GFN1-xTB (tight binding) run on ordered Sn0.5Ge0.5 (#194) (remark: doubtful: it relaxed to a cell whose proportions differ from the given one's by over 8%) finished: relative total energy (I-4m2 phase taken as zero) = -14.38 meV per atom
DFT (PBEsol) run on HfWO4 (Pmmm) finished: density of electronic states g(E) within roughly 0.4 eV on either side of the Fermi level = 0.486 states/eV per atom
DFT (PBEsol) run on Fe2O3 (#167), under biaxial strain of -3% in the (0001) plane finished: relative change in the (0001) interplanar spacing = 3.773 %
DFT (PBEsol) run on PbNbO3 (#221), cell parameters taken from BaNbO3 finished: density of electronic states g(E) within roughly 0.2 eV on either side of the Fermi level = 0.403 states/eV per atom
DFT (PBEsol) run on Fe2InO4 (#166), under biaxial strain of +1.5% in the (0001) plane finished: relative change in the (0001) interplanar spacing = -1.528 %
DFT (PBE) run on cubic CsPbBr3 (Pm-3m), +1.5% biaxial strain in the (001) plane finished: me* = 0.24 mₑ
DFT (PBE) run on HfTiO4 (I-4m2), +1.5% shear strain between [110] and [001] (remark: doubtful: the cells may differ in a second way, such as a distortion that only some of them made, so their differences needn't come from the stated change) finished: mean nearest-neighbour distance = 1.949 angstrom, min. O–1NN distance = 1.893 angstrom
EAM (force field) run on L12 TiAl3 finished: polycrystalline longitudinal elastic wave velocity vl = 5.056 km/s, transverse sound velocity vt of the polycrystalline aggregate = 2.688 km/s, elastic Debye temperature θD = 348.0 K [experiment: TiAl3 (I4/mmm): Debye temperature = 681 K (single crystal, 295 K, from elastic constants, ultrasonic velocities)]
DFT (PBE) run on cubic PbTiO3, pressurized to 8 GPa finished: unit cell dimension a = 3.912 angstrom, density ρ = 8.408 g/cm^3, mean nearest-neighbour distance = 2.118 angstrom, min. O–1NN distance = 1.956 angstrom, longest center-to-vertex distance in the O coordination polyhedron = 1.956 angstrom, relative volume variation = -4.139 % [experiment: PbTiO3 (cubic, Pm-3m) at ambient pressure: a = 3.97 Å; PbTiO3 (macedonite, tetragonal, P4mm) at ambient pressure: density = 7.82 g/cm³ (natural mineral)]
r2SCAN+rVV10 run on Ti3Al (P63/mmc), +2.4% shear strain between [0001] and [1-100] finished: strain-induced change in total energy = 1.995 meV per atom, shearing stress (τ) = 1.624 GPa
DFT (PBEsol) run on VRh2Sn (#139) finished: density of electronic states g(E) within roughly 0.2 eV on either side of the Fermi level = 0.823 states/eV per atom, average band velocity magnitude at EF = 2.236 10⁵ m/s, spin polarisation of the electronic states near the Fermi level = 70.38 %, maximum atom-resolved spin moment = 1.046 μ_B
DFT (PBE) run on InVO4 (#65) finished: heat of formation = -1.8 eV/atom